When MnPtCoPd (P4mm) is calculated with WC (remark: not the ground state), the magnetization M is 1.6 μ_B/atom.

We ran r2SCAN+rVV10 on CaRuO3 (I4/mcm) and found that its magnetization M is 0.4 μ_B/atom.

We ran DFT-PBE on MnFeCo (I4mm) (+2% uniaxial strain along [100], other dimensions held) and found that its magnetization M is 2.1 μ_B/atom.

When Mn2PBr (P-6m2) (on the lattice of Cu2PBr) is calculated with DFT-PBE, the magnetization M is 1.6 μ_B/atom.

When Fe5Co3Pt2 (P4/mmm) is calculated with DFT-PBEsol, the magnetization M is 2.0 μ_B/atom.

When a sheet of CrSe2 is calculated with DFT-HSE06, the magnetization M is 0.8 μ_B/atom.

When FeCr₂Te₄ (Fd-3m) is calculated with DFT-PBEsol, the magnetization M is 0.3 μ_B/atom.

When B27 iron monoboride (under biaxial strain of +0.8% in the (001) plane) is calculated with DFT-r2SCAN, the magnetization M is 0.9 μ_B/atom. When unstrained FeB (FeB type, Pnma) is measured, the saturation moment per atom is 0.56 μB (bulk magnetic measurements).

When a 2D sheet of TiVSnS₆ (both in-plane lattice constants changed by +1%) is calculated with DFT-r2SCAN, the magnetization M is 0.1 μ_B/atom.

When AlBi₂FeO₆ (R3) (at a pressure of 20 GPa) is calculated with DFT-PBEsol, the magnetization M is 0.1 μ_B/atom.

When CsCl-type MnZn is calculated with RPBE, the magnetization M is 0.0 μ_B/atom.

When L10 iron palladium is calculated with DFT-r2SCAN, the magnetization M is 1.7 μ_B/atom. In experiments on Fe0.5Pd0.5 (alloy, Fm-3m), the saturation moment per atom is 1.604 μB.

We ran rSCAN on SrInCrO4 (I4mm) (remark: not the ground state) and found that its magnetization M is 0.4 μ_B/atom.

We ran DFT-PBEsol on GdPt₄In (F-43m) (under biaxial strain of +1.5% in the (001) plane) and found that its magnetization M is 1.2 μ_B/atom.

When Fe₅Co₃Ni₂ (Cmmm) is calculated with DFT-PBEsol, the magnetization M is 2.0 μ_B/atom.

When HfNiSi (Pnma) is calculated with DFT-PBE, the magnetization M is 0.0 μ_B/atom.

We ran DFT-r2SCAN on Mn₅MoO₈ (C2) and found that its magnetization M is 0.4 μ_B/atom.

When Mg₇MnAs₄ (P-42m) (at a pressure of 1 GPa) is calculated with DFT-PBE (remark: doubtful), the magnetization M is 0.2 μ_B/atom.

We ran PW91 on NaCrSe₂ (R-3m) and found that its magnetization M is 0.8 μ_B/atom. Experiment gives it a saturation moment per atom of 0.75 μB (single crystal, in a saturating field, 2 K, SQUID magnetometry).

When Fe₂NiB (I-4) (+1.5% biaxial strain parallel to (001), zero out-of-plane strain) is calculated with DFT-PBEsol, the magnetization M is 1.0 μ_B/atom.

We ran DFT-PBE on HfVO₄ (Pmc2₁) (+1% axial strain along [001] at fixed cross-section) and found that its magnetization M is 0.2 μ_B/atom.

When HgMnTe₂ (P-4m2) is calculated with DFT-PBE (remark: not the ground state), the magnetization M is 1.2 μ_B/atom.

We ran PBE+U on MgCuCrO₄ (Pnma) and found that its magnetization M is 0.1 μ_B/atom.

When FeNiSSe (Pmm2) is calculated with DFT (LDA), the magnetization M is 0.0 μ_B/atom.

We ran DFT (LDA) on Mn₃Co₃Pt₂ (P4mm) (remark: not the ground state) and found that its magnetization M is 1.9 μ_B/atom.

We ran DFT-PBEsol on FePdAgIn (F-43m) (at a pressure of 8 GPa) and found that its magnetization M is 0.8 μ_B/atom.

We ran DFT-PBEsol on Mn₂PtNi₅ (Pmmm) (+2% axial strain along [100] at fixed cross-section) and found that its magnetization M is 1.2 μ_B/atom.

We ran DFT-PBE on Fe₃C₄ (Fd-3m) (lattice fixed to that of Fe₃O₄) and found that its magnetization M is 0.5 μ_B/atom.

We ran DFT-PBEsol on Na₃Cr₃GeO₈ (P2/m) (+2% axial strain along [010] at fixed cross-section) and found that its magnetization M is 0.2 μ_B/atom.

We ran DFT-PBE on hexagonal gadolinium sesquioxide (uniaxially strained by -4.5% along [1-100]) and found that its magnetization M is 2.8 μ_B/atom.

We ran LDA (VWN) on a 2D sheet of iron dibromide (both in-plane lattice constants changed by +1%) and found that its magnetization M is 1.3 μ_B/atom.

We ran DFT-r2SCAN on HfMn₆Sn₆ (P6/mmm) (uniaxially strained by +1.5% along [0001]) and found that its magnetization M is 1.6 μ_B/atom.